Computed values

DFT (PBE) gives a substitutional antimony impurity at the germanium site in Ge$_{3}$N$_{4}$ [I$\bar{4}$3d] (1/12 substitution) a calculated widest band gap in the vicinity of the Fermi level of 0.800 eV and a calculated highest occupied to lowest unoccupied eigenvalue gap of 0.000 eV.
r2SCAN meta-GGA gives Cd$_{5}$ZnS$_{2}$Se$_{4}$ [P3m1] a calculated widest band gap in the vicinity of the Fermi level of 1.134 eV and a calculated highest occupied to lowest unoccupied eigenvalue gap of 1.134 eV.
r2SCAN+D4 gives the neutral point defect Br(i) in As1 Br3 Sr3 [Pm-3m] (simulation box of 28 atoms) a calculated widest band gap in the vicinity of the Fermi level of 2.209 eV and a calculated highest occupied to lowest unoccupied eigenvalue gap of 0.000 eV.
AM05 predicts that a Ge substitutional on Al (site 2 of 2) in InGaAl2N4 [Pm] (dopant: Ge, 12.5%) has a calculated widest band gap in the vicinity of the Fermi level of 1.652 eV and a calculated highest occupied to lowest unoccupied eigenvalue gap of 0.000 eV.
DFT-LDA predicts that a substitutional phosphorus impurity at the germanium site (site 1 of 5) in Ge$_{5}$Si$_{9}$ [R3m] (1/15 substitution) has a calculated widest band gap in the vicinity of the Fermi level of 0.342 eV and a calculated highest occupied to lowest unoccupied eigenvalue gap of 0.000 eV.
DFT (PBEsol) predicts that a substitutional hafnium impurity at the zirconium site in t-ZrO$_{2}$ (1/8 substitution) has a calculated widest band gap in the vicinity of the Fermi level of 4.024 eV and a calculated highest occupied to lowest unoccupied eigenvalue gap of 4.024 eV. Experimentally, undoped ZrO2 (tetragonal, P42/nmc) has a band gap of 5.8 eV.
r2SCAN meta-GGA predicts that Cl substituting for S in Cd2SSe [P3m1] (11.1% Cl) has a calculated widest band gap in the vicinity of the Fermi level of 1.160 eV and a calculated highest occupied to lowest unoccupied eigenvalue gap of 0.000 eV.
HSE06 hybrid DFT gives Cs$_{5}$RbCl$_{6}$ [P$\bar{3}$m1] a calculated widest band gap in the vicinity of the Fermi level of 6.308 eV and a calculated highest occupied to lowest unoccupied eigenvalue gap of 6.308 eV.
HSE06@PBE gives a neutral native tungsten interstitial in 2H-WSe$_{2}$ [P6$_{3}$/mmc] (supercell size: 24 atoms) (remark: doubtful: the cells may differ in a second way, such as a distortion that only some of them made, so their differences needn't come from the stated change) a calculated widest band gap in the vicinity of the Fermi level of 0.600 eV and a calculated highest occupied to lowest unoccupied eigenvalue gap of 0.600 eV. In experiments on undoped WSe2 (layer-type, P63/mmc), the band gap is 1.2 eV.
HSE06 hybrid DFT gives Sc substituting for Y in YPtSb [F-43m] (1 in 8) a calculated widest band gap in the vicinity of the Fermi level of 0.757 eV and a calculated highest occupied to lowest unoccupied eigenvalue gap of 0.757 eV. In the lab, undoped YPtSb (F-43m) shows a band gap of 0.16 eV (high-temperature resistivity).
HSE06@PBE gives MoSeTe [P$\bar{6}$m2] (ε$_{biaxial}$ = -0.75%, strain plane (0001)) a calculated widest band gap in the vicinity of the Fermi level of 1.028 eV and a calculated highest occupied to lowest unoccupied eigenvalue gap of 1.028 eV.
HSE06@PBE predicts that a neutral Se vacancy in PbMgSeTe [R3m] (28-atom cell) has a calculated widest band gap in the vicinity of the Fermi level of 0.988 eV and a calculated highest occupied to lowest unoccupied eigenvalue gap of 0.988 eV.
DFT (PBE) predicts that a substitutional gold impurity at the magnesium site in MgZn$_{2}$O$_{3}$ [P3m1] (biaxially strained by +0.75% in the (0001) plane ({111} in cubic notation), substituted fraction 1/4) has a calculated widest band gap in the vicinity of the Fermi level of 0.410 eV and a calculated highest occupied to lowest unoccupied eigenvalue gap of 0.000 eV. As measured, MgZn2O3 (alloy, P63mc) has a band gap of 3.99 eV (film, optical transmission).
r2SCAN meta-GGA gives a neutral zirconium-on-hafnium antisite defect in HfZrO$_{4}$ [Pmmn] (supercell size: 48 atoms) a calculated widest band gap in the vicinity of the Fermi level of 4.767 eV and a calculated highest occupied to lowest unoccupied eigenvalue gap of 4.767 eV.
DFT-LDA predicts that a substitutional rhenium impurity at the tungsten site (site 3 of 4) in W$_{2}$S$_{3}$Se [Pmm2] (1/8 substitution) has a calculated widest band gap in the vicinity of the Fermi level of 0.527 eV and a calculated highest occupied to lowest unoccupied eigenvalue gap of 0.000 eV.
PW91 gives a substitutional mercury impurity at the lithium site in LiNbO3-type LiTaO$_{3}$ (1/14 substitution) a calculated widest band gap in the vicinity of the Fermi level of 3.042 eV. Measurements on undoped LiTaO3 (R3c) find a band gap of 4.7 eV.
PW91 predicts that a neutral selenium-on-arsenic antisite defect (6-fold site) in a sheet of As$_{2}$Se$_{3}$ (supercell size: 30 atoms) has a calculated widest band gap in the vicinity of the Fermi level of 0.505 eV and a calculated highest occupied to lowest unoccupied eigenvalue gap of 0.000 eV.
HSE06+D3(BJ) predicts that antifluorite Li$_{2}$Se [Fm$\bar{3}$m] has a calculated widest band gap in the vicinity of the Fermi level of 3.888 eV and a calculated highest occupied to lowest unoccupied eigenvalue gap of 3.888 eV.
DFT (PBEsol) predicts that a neutral Mn vacancy in Mg3MnO4 [Pm-3m] (32-atom cell) (remark: doubtful: the moment doesn't fit the electron count, so bands are partly filled on this k-mesh) has a calculated widest band gap in the vicinity of the Fermi level of 0.734 eV and a calculated highest occupied to lowest unoccupied eigenvalue gap of 0.000 eV.
HSE06 hybrid DFT gives a neutral Mg interstitial in Pb2Mg3As2O2 [I4/mmm] (36-atom cell) a calculated widest band gap in the vicinity of the Fermi level of 0.863 eV and a calculated highest occupied to lowest unoccupied eigenvalue gap of 0.863 eV.
HSE06@PBE predicts that Ge$_{3}$Si$_{3}$N$_{8}$ [C2] has a calculated widest band gap in the vicinity of the Fermi level of 4.335 eV and a calculated highest occupied to lowest unoccupied eigenvalue gap of 4.335 eV.
HSEsol gives Ba$_{3}$SSe$_{2}$ [P$\bar{6}$m2] a calculated widest band gap in the vicinity of the Fermi level of 2.829 eV and a calculated highest occupied to lowest unoccupied eigenvalue gap of 2.829 eV.
vdW-DF-cx gives a substitutional copper impurity at the zinc site (site 4 of 5) in MgZn$_{5}$O$_{6}$ [P3m1] (1/15 substitution) a calculated widest band gap in the vicinity of the Fermi level of 0.446 eV and a calculated highest occupied to lowest unoccupied eigenvalue gap of 0.000 eV.
DFT (PBEsol) gives InGa$_{2}$Al$_{2}$As$_{5}$ [R3m] a calculated widest band gap in the vicinity of the Fermi level of 0.313 eV and a calculated highest occupied to lowest unoccupied eigenvalue gap of 0.313 eV.
HSE06 hybrid DFT gives a neutral Hf vacancy (site 2 of 2) in Hf3ZrO8 [P2/m] (24-atom cell) a calculated widest band gap in the vicinity of the Fermi level of 2.941 eV, a calculated highest occupied to lowest unoccupied eigenvalue gap of 0.000 eV, a net spin magnetization integrated over the cell of 4 μ_B and a largest atomic spin magnetic moment of 0.678 μ_B.
DFT (PBE) predicts that a neutral arsenic vacancy in InAs (supercell size: 32 atoms) has a calculated widest band gap in the vicinity of the Fermi level of 0.415 eV and a calculated highest occupied to lowest unoccupied eigenvalue gap of 0.000 eV. When undoped InAs (F-43m) is measured, the band gap is 0.36 eV.
PBE0 predicts that a substitutional arsenic impurity at the sulfur site (next to 2 Cd and 2 Zn) in CdZn$_{2}$S$_{3}$ [I$\bar{4}$m2] (1/15 substitution) (remark: doubtful) has a calculated widest band gap in the vicinity of the Fermi level of 1.773 eV.
HSEsol predicts that Sc$_{2}$GaAlN$_{4}$ [P3m1] has a calculated widest band gap in the vicinity of the Fermi level of 3.941 eV and a calculated highest occupied to lowest unoccupied eigenvalue gap of 3.941 eV.
DFT-LDA gives a substitutional aluminum impurity at the molybdenum site in WMoS$_{2}$Te$_{2}$ [P$\bar{6}$m2] (1/4 substitution) a calculated widest band gap in the vicinity of the Fermi level of 0.429 eV and a calculated highest occupied to lowest unoccupied eigenvalue gap of 0.000 eV.
DFT (PBE) gives a substitutional cadmium impurity at the aluminum site (site 1 of 4) in GaAl$_{4}$P$_{5}$ [Cm] (1/12 substitution) a calculated widest band gap in the vicinity of the Fermi level of 1.370 eV and a calculated highest occupied to lowest unoccupied eigenvalue gap of 0.000 eV.
HSE06 hybrid DFT gives a neutral O interstitial in BaSrTi2O6 [Amm2] (30-atom cell) a calculated widest band gap in the vicinity of the Fermi level of 3.541 eV and a calculated highest occupied to lowest unoccupied eigenvalue gap of 3.541 eV. Experimentally, Ba0.5Sr0.5TiO3 (alloy, Pm-3m) has an optical gap of 3.96 eV (film).
HSE06@PBE gives a neutral silicon-on-tin antisite defect (site 1 of 2) in Sn$_{2}$Si$_{3}$C$_{5}$ [Cm] (supercell size: 30 atoms) a calculated widest band gap in the vicinity of the Fermi level of 1.996 eV and a calculated highest occupied to lowest unoccupied eigenvalue gap of 1.996 eV.